Computed values

Within DFT-PBEsol, ZnCN₂ (C2, no. 5) is found to have a theoretical largest energy gap near the Fermi level of 3.474 eV and a theoretical highest occupied to lowest unoccupied eigenvalue gap of 3.474 eV. In the lab, ZnCN2 (I-42d) shows a band gap of 4.32 eV (indirect gap).